Calculated properties

PBEsol predicts that CsInSe [Cmcm, no. 63] (remark: without LO-TO splitting) has a top zone-centre optical mode of 174 1/cm. PBEsol predicts that Pb5SnS5Se [P3m1] (+3.6% biaxial strain in the (0001) plane) has a minimum optical phonon frequency ω$_{min}$ at the Γ point (imaginary modes negative) of -40.11 1/cm. HSE06 gives SrLiZn [P4/nmm, no. 129] (remark: doubtful: it relaxed to a cell whose proportions differ from the given one's by over 8%) a minimum optical phonon frequency ω$_{min}$ at the Γ point (imaginary modes negative) of 68.53 1/cm. r²SCAN+D3(BJ)-ATM gives Rb3Na2I5 [Immm] an E$_{f}$ of -1.79 eV atom⁻¹. HSE06 gives TiPd2Sb [P4/mmm] a bulk modulus K of 159 GPa. r2SCAN gives CaTeF6 [Fm-3m] a directionally averaged hole effective mass (harmonic mean) of 1.404 m0. HSE06 predicts that ZrGe2 [Cmcm] has a cell volume per atom of 18.1 Å^3/atom. Experimentally, it has a volume of 17.78 Å³/atom (diffraction). HSE06 predicts that Mg$_{4}$PtPdGe$_{2}$ [P$\bar{6}$m2, no. 187] has a density of electronic states g(E) within roughly 0.2 eV on either side of the Fermi level of 0.181 states/eV per atom.